{"formula": "ScBiGa2O6", "sg": "P-3", "case": "on the lattice of YScGa2O6", "xc": "mBEEF", "calculated lowest direct band-gap energy E_dir [eV]": 3.044}
{"formula": "ordered In0.4Ga0.6P0.8As0.2", "sg": "Cm", "case": "at 2 GPa", "xc": "GLLB-SC", "calculated lowest direct band-gap energy E_dir [eV]": 1.765}
{"formula": "BiAsSb2S3Te3", "sg": "Pm", "case": "on the lattice of ScBiSb2S3Te3", "xc": "MN12-SX", "calculated lowest direct band-gap energy E_dir [eV]": 0.354, "median energy of optical transitions [eV]": 2.607}
{"formula": "Zn2PbSSe2", "sg": "P3m1", "xc": "r2SCANh", "calculated lowest direct band-gap energy E_dir [eV]": 1.462}
{"formula": "Ge3SbO4F3", "sg": "R3", "xc": "HSE06 hybrid DFT", "calculated lowest direct band-gap energy E_dir [eV]": 4.325}
{"formula": "NaIn3As2Se2", "sg": "P-4m2", "xc": "PBE0", "calculated lowest direct band-gap energy E_dir [eV]": 1.765}
{"formula": "SnPbO3", "sg": "R-3", "case": "+3% uniaxial strain along [1-100]", "xc": "HSE06 hybrid DFT", "calculated lowest direct band-gap energy E_dir [eV]": 4.297, "lab value": "unstrained SnPbO3 (Fd-3m): band gap 2.8 eV (powder, UV-vis diffuse reflectance)"}
{"formula": "Al5Ga2P4As3", "sg": "R3m", "case": "+0.5% biaxial strain in the (10-10) plane", "xc": "r2SCAN meta-GGA", "calculated lowest direct band-gap energy E_dir [eV]": 2.026}
{"formula": "ordered WS0.5Se0.5Te", "sg": "P3m1", "xc": "r2SCAN0", "calculated lowest direct band-gap energy E_dir [eV]": 2.251}
{"formula": "C8H7BrO2Ru", "sg": "P-1", "xc": "HSE06+D3(BJ)", "calculated lowest direct band-gap energy E_dir [eV]": 3.760}
{"formula": "GaIn5P6", "sg": "P3m1", "case": "+1% biaxial strain in the (0001) plane", "xc": "r2SCAN meta-GGA", "calculated lowest direct band-gap energy E_dir [eV]": 0.753}
{"formula": "CsHgN3O6", "sg": "R3", "xc": "DFT-LDA", "calculated lowest direct band-gap energy E_dir [eV]": 2.089}
{"formula": "C3H5AuClN", "sg": "P21/m", "case": "at 1 GPa", "xc": "GW (G0W0 from HSE06)", "calculated lowest direct band-gap energy E_dir [eV]": 5.887}
{"formula": "chalcopyrite SnZnAs2", "sg": "I-42d", "case": "+2.4% uniaxial strain along [110]", "xc": "r2SCAN meta-GGA", "calculated lowest direct band-gap energy E_dir [eV]": 0.214, "lab value": "unstrained SnZnAs2 (I-42d): band gap 0.7 eV"}
{"formula": "Sc2H2FBr3", "sg": "P3m1", "case": "+4.5% shear strain between [11-20] and [0001]", "xc": "HSE06+D3", "calculated lowest direct band-gap energy E_dir [eV]": 4.114, "E_strain [meV/atom]": 0.542, "shearing stress [GPa]": 0.165}
{"formula": "C3H20Cl2N2O5Pt", "sg": "P-1", "case": "at 0.5 GPa", "xc": "r2SCAN+D3(BJ)", "calculated lowest direct band-gap energy E_dir [eV]": 2.364}